Calculated properties

Calculations on 6H-ZnS with HSE06@PBE yield a calculated band-gap energy of 3.17 eV. Experiment gives it a band gap of 3.84 eV (6H).
With DFT (PBEsol), we obtain for 4H-Ba₀.₅Sr₀.₅MnO₃ ((0001) plane strained biaxially by +1%) (remark: not the ground state) a calculated band-gap energy of 0.27 eV.
Calculations on hexagonal ordered W₀.₇₅Mo₀.₂₅Se₂ (P6̄m2, No. 187) with PBE+D3(BJ) yield a calculated band-gap energy of 0.80 eV.
With DFT (PBE), we obtain for cubic ordered BaZr₀.₅Ti₀.₅O₃ (Fm3̄m, No. 225) ((001) plane strained biaxially by +1.5%) a calculated band-gap energy of 2.21 eV. Experiment gives unstrained BaZr0.5Ti0.5O3 (alloy, Pm-3m) a band gap of 3.3 eV (diffuse reflectance).
Calculations on GaN (in the unit cell of AlN) with hybrid DFT (HSE06) yield a calculated band-gap energy of 3.71 eV. In the lab, unstrained GaN (P63mc) shows a band gap of 3.36 eV (bulk).
Calculations on NaLaS2 (R-3m) (at 4.5 GPa) with PBE0@PBE yield a calculated band-gap energy of 3.84 eV.
With GW (G0W0 from PBE), we obtain for rock-salt NaF (Fm-3m) a calculated band-gap energy of 10.64 eV. In experiments on it, the band gap is 11.6 eV (NaCl structure).
With DFT (r2SCAN), we obtain for tetragonal TaNb₂B₂ (P4/mbm, No. 127) (under biaxial strain of +4.5% in the (001) plane, other dimensions fixed) a calculated band-gap energy of 0.00 eV.
Calculations on rock-salt MgSe (Fm-3m) (+1.2% biaxial strain in the (111) plane) with PBE+D4 yield a calculated band-gap energy of 1.54 eV. In the lab, unstrained MgSe (zinc blende, F-43m) shows a band gap of 4.05 eV (300 K).
Calculations on hexagonal SbTaP₂I₂ (P6̄m2, No. 187) (at p = 2 GPa) with LDA (VWN) yield a calculated band-gap energy of 0.00 eV.
With PBE0, we obtain for wurtzite InP (P6₃mc, No. 186) a calculated band-gap energy of 2.37 eV. Measurements on InP (P63mc) find a band gap of 1.42 eV (nanostructure, 300 K, photoluminescence).
Calculations on tetragonal ordered W₀.₅Mo₀.₅O₃ (P4/nmm, No. 129) ((110) plane strained biaxially by -0.5%) with DFT (PBE) yield a calculated band-gap energy of 0.33 eV.
Calculations on tetragonal Cu₉InSnSb (P4mm, No. 99) with DFT (PBE) yield a calculated band-gap energy of 0.00 eV.
Calculations on monoclinic Hg₂P₃ (C2/m, No. 12) with DFT (PBE) yield a calculated band-gap energy of 0.00 eV.
With DFT (PBEsol), we obtain for tetragonal Ba₂Sb (I4/mmm, No. 139) ([110]–[001] shear strain: +5.4%) a calculated band-gap energy of 0.00 eV.
With DFT (PBEsol), we obtain for a 2D slab of Mn₂AsPS₆ (isotropic in-plane strain of +3%) a calculated band-gap energy of 0.19 eV.
With DFT-LDA, we obtain for rhombohedral Li₄AgCl₅ (R3̄m, No. 166) ([112̄0] axis strained by +2%, remaining dimensions unchanged) a calculated band-gap energy of 3.42 eV.
With GW (G0W0 from PBE), we obtain for tetragonal ordered Cd₀.₅Zn₀.₅Se (P4̄m2, No. 115) a calculated band-gap energy of 1.59 eV. When Cd0.5Zn0.5Se (alloy, F-43m) is measured, the band gap is 2.1 eV (experimental value quoted from Adachi's 2009 compilation).
With DFT (PBE), we obtain for tetragonal LiCuCl₂ (P4/mmm, No. 123) a calculated band-gap energy of 0.46 eV.
With DFT (PBEsol), we obtain for Sc4VN5 (R-3m) a calculated band-gap energy of 0.00 eV.
Calculations on W2MoSi6 (C222) (-1.6% biaxial strain in the (100) plane) with DFT (r2SCAN) yield a calculated band-gap energy of 0.00 eV.
With GW (G0W0 from PBE), we obtain for rutile TiO₂ a calculated band-gap energy of 3.07 eV. Experiment gives it a band gap of 3.03 eV (rutile, bulk).
With r2SCAN+rVV10, we obtain for Mg2GeSiN4 (P21) a calculated band-gap energy of 4.02 eV.
With DFT (PBE), we obtain for a 2D slab of HfNbS₄ a calculated band-gap energy of 0.00 eV.
With PBE0@PBE, we obtain for trigonal ZrSn₃Se₈ (P3̄m1, No. 164) ((0001) plane strained biaxially by -0.75%) a calculated band-gap energy of 1.61 eV.
With DFT (PBE), we obtain for monoclinic Pt₃NiGe₂Si₂ (Pm, No. 6) ((001) plane strained biaxially by -1.2%) a calculated band-gap energy of 0.00 eV.
Calculations on rhombohedral ScAlO₃ (R32, No. 155) with hybrid DFT (HSE06) yield a calculated band-gap energy of 6.31 eV.
With SCAN, we obtain for ZrNbCl6 (Fm-3m) a calculated band-gap energy of 0.00 eV.
With WC, we obtain for orthorhombic La₃TiAl₂O₉ (Cmmm, No. 65) ((001) plane strained biaxially by -0.8%) a calculated band-gap energy of 0.00 eV.
Calculations on trigonal In₂AlAsP₂ (P3m1, No. 156) (at p = 2 GPa) with PBE+D3(BJ) yield a calculated band-gap energy of 0.84 eV.
With PBE0@PBE, we obtain for Li2HCl (R-3m) (+3% uniaxial strain along [1-100], other dimensions held) a calculated band-gap energy of 5.57 eV.
With DFT (PBEsol), we obtain for trigonal ordered Mg₀.₂₅Cd₀.₂₅Zn₀.₅S (P3m1, No. 156) (under uniaxial strain of -3% in the [0001] direction) a calculated band-gap energy of 1.69 eV.